K<sub>4</sub>Nb<sub>2</sub>S<sub>11</sub> (Pca2<sub>1</sub>)
functional: LAK
lattice constant a: 13.281 angstrom
lattice parameter b: 7.440 angstrom
c-axis length: 18.147 angstrom
measured: a = 13.107, b = 7.471, c = 17.966 Å (293 K, diffraction, on the paper's own axes)

layered LiVO2 (R-3m)
functional: vdW-DF3-opt2
lattice constant a: 2.831 angstrom
c-axis length: 14.748 angstrom
measured: a = 2.841, c = 14.75 Å (layered)

MoF<sub>5</sub> (C2/m)
functional: SCAN
lattice constant a: 9.489 angstrom
lattice parameter b: 14.135 angstrom
c-axis length: 5.107 angstrom
angle between the a and c axes: 97.22 deg
measured: a = 9.65, b = 14.245, c = 5.31 Å (293 K, powder XRD, on the paper's own axes)

CsCl-type LaAg (Pm-3m)
functional: PBE0
lattice constant a: 3.839 angstrom
measured: a = 3.76 Å (diffraction)

Ba<sub>2</sub>GdInSe<sub>5</sub> (Cmc2<sub>1</sub>)
functional: B3LYP
lattice constant a: 4.357 angstrom
lattice parameter b: 19.523 angstrom
c-axis length: 13.742 angstrom
measured: a = 4.269, b = 18.79, c = 13.269 Å (153 K, diffraction, on the paper's own axes)

L12 FePt3 (Pm-3m)
functional: PBE0
lattice constant a: 3.893 angstrom
measured: a = 3.866 Å (isoferroplatinum)

Zr<sub>5</sub>Sn<sub>3</sub> (P6<sub>3</sub>/mcm)
functional: LDA
lattice constant a: 8.376 angstrom
c-axis length: 5.678 angstrom
measured: a = 8.461 Å (Mn5Si3 type)

rhombohedral BiFeO3 (R3c)
functional: HSEsol
lattice constant a: 5.526 angstrom
c-axis length: 13.739 angstrom
measured: a = 5.564, c = 13.835 Å (296 K, diffraction)

hexagonal Pd2Ge (P-62m)
functional: r²SCAN
lattice constant a: 6.671 angstrom
c-axis length: 3.514 angstrom
measured: a = 6.712, c = 3.408 Å (Fe2P type)

Re<sub>3</sub>B (Cmcm)
functional: GGA-PBEsol
lattice constant a: 2.881 angstrom
lattice parameter b: 9.329 angstrom
c-axis length: 7.268 angstrom
measured: a = 2.89, b = 9.313, c = 7.258 Å (diffraction, on the paper's own axes)

BaIn<sub>2</sub>O<sub>4</sub> (P2<sub>1</sub>/c)
functional: vdW-DF3-opt2
lattice constant a: 10.432 angstrom
lattice parameter b: 5.866 angstrom
c-axis length: 14.495 angstrom
angle between the a and c axes: 109.84 deg

cubic perovskite TlMnCl<sub>3</sub>
functional: RPBE
lattice constant a: 5.165 angstrom
measured: a = 5.02 Å (G0, cubic perovskite, 330 K)

tetragonal KN3 (I4/mcm)
functional: r²SCAN+rVV10
lattice constant a: 6.054 angstrom
c-axis length: 6.889 angstrom
measured: a = 6.09, c = 7.06 Å (tetragonal, F5_2)

pyrite-type OsS2 (Pa-3)
functional: OFR2
lattice constant a: 5.629 angstrom
measured: a = 5.63 Å (C2 (pyrite type), diffraction)

orthorhombic Ta<sub>3</sub>N<sub>5</sub>
functional: PBE+D3
lattice constant a: 3.885 angstrom
lattice parameter b: 10.250 angstrom
c-axis length: 10.276 angstrom
measured: a = 3.886, b = 10.212, c = 10.262 Å (diffraction, on the paper's own axes)

Sr(NO<sub>3</sub>)<sub>2</sub> (Pa-3)
functional: vdW-DF2
lattice constant a: 7.909 angstrom
measured: a = 7.826 Å (cubic)

CeTe<sub>3</sub> (Cmcm)
functional: r²SCAN+D3
lattice constant a: 4.390 angstrom
lattice parameter b: 26.100 angstrom
c-axis length: 4.385 angstrom
measured: b = 26.02 Å (single crystal, X-ray diffraction, on the paper's own axes)

Heusler LiPd2Ge (Fm-3m)
functional: rVV10
lattice constant a: 6.132 angstrom
measured: a = 6.01 Å (Heusler (L2_1A type), X-ray diffraction)

CeRhIn5 (P4/mmm)
functional: HSE06+D3
lattice constant a: 4.580 angstrom
c-axis length: 7.446 angstrom
measured: a = 4.652, c = 7.542 Å (x-ray diffraction)

Rb(H<sub>2</sub>SeO<sub>3</sub>)(HSeO<sub>3</sub>) (P2<sub>1</sub>2<sub>1</sub>2<sub>1</sub>)
functional: vdW-DF-cx
lattice constant a: 5.932 angstrom
lattice parameter b: 6.212 angstrom
c-axis length: 17.814 angstrom
measured: a = 5.919, b = 6.252, c = 17.951 Å (diffraction, on the paper's own axes)

cubic Si<sub>3</sub>N<sub>4</sub>
functional: revPBE
lattice constant a: 7.819 angstrom
measured: a = 7.738 Å (cubic spinel (gamma), powder, quoted from earlier experiment)

BaLa<sub>2</sub>In<sub>2</sub>S<sub>7</sub> (Pbam)
functional: GGA-PBEsol
lattice constant a: 11.488 angstrom
lattice parameter b: 12.256 angstrom
c-axis length: 4.046 angstrom

Ca<sub>5</sub>(BO<sub>3</sub>)<sub>3</sub>F (Cm)
functional: vdW-DF2
lattice constant a: 8.252 angstrom
lattice parameter b: 16.347 angstrom
c-axis length: 3.584 angstrom
angle between the a and c axes: 100.70 deg
measured: a = 8.129, b = 16.051, c = 3.539 Å (diffraction structure determination, on the paper's own axes)

AlCl3 (C2/m)
functional: rev-vdW-DF2
lattice constant a: 5.946 angstrom
lattice parameter b: 10.291 angstrom
c-axis length: 6.129 angstrom
angle between the a and c axes: 108.42 deg
measured: a = 5.914, b = 10.234, c = 6.148 Å (diffraction structure refinement, on the paper's own axes)

BaEu<sub>2</sub>ZnO<sub>5</sub> (Pnma)
functional: r²SCAN+D3
lattice constant a: 12.483 angstrom
lattice parameter b: 5.760 angstrom
c-axis length: 7.168 angstrom
measured: a = 7.179, b = 12.536, c = 5.791 Å (orthorhombic green phase (BaY2CuO5 type), (Pbnm setting, x-ray powder Rietveld refinement, on the paper's own axes)

Tl<sub>2</sub>Te<sub>3</sub> (Cc)
functional: revPBE
lattice constant a: 12.410 angstrom
lattice parameter b: 7.059 angstrom
c-axis length: 10.624 angstrom
angle between the a and c axes: 119.87 deg

ZrO<sub>2</sub> (P4<sub>2</sub>/nmc)
functional: r²SCAN+D4
lattice constant a: 3.595 angstrom
c-axis length: 5.212 angstrom
measured: a = 3.596, c = 5.177 Å (diffraction)

Magnéli phase V<sub>4</sub>O<sub>7</sub>
functional: MS2
lattice constant a: 5.540 angstrom
lattice parameter b: 6.820 angstrom
c-axis length: 6.980 angstrom
interaxial angle alpha: 63.45 deg
angle between the a and c axes: 71.35 deg
unit-cell parameter γ: 76.40 deg
measured: a = 5.504 Å (four-circle X-ray diffraction, on the paper's own axes)

Fe<sub>2</sub>(SeO<sub>3</sub>)<sub>3</sub> (P6<sub>3</sub>/m)
functional: HSE06+D3
remark: D3 may have made this false
lattice constant a: 7.838 angstrom
c-axis length: 7.304 angstrom
measured: a = 7.872, c = 7.326 Å (single crystal, single-crystal X-ray diffraction)

LaPt (Cmcm)
functional: BEEF-vdW
lattice constant a: 4.003 angstrom
lattice parameter b: 11.256 angstrom
c-axis length: 4.641 angstrom
measured: a = 3.974, b = 11.037, c = 4.558 Å (on the paper's own axes)

InF<sub>3</sub> (R-3c)
functional: HSE
lattice constant a: 5.623 angstrom
c-axis length: 14.378 angstrom
measured: a = 5.419, c = 14.43 Å (VF3 type)

tetragonal BaO<sub>2</sub>
functional: r²SCAN+rVV10
lattice constant a: 3.791 angstrom
c-axis length: 6.812 angstrom
measured: a = 3.78 Å (diffraction)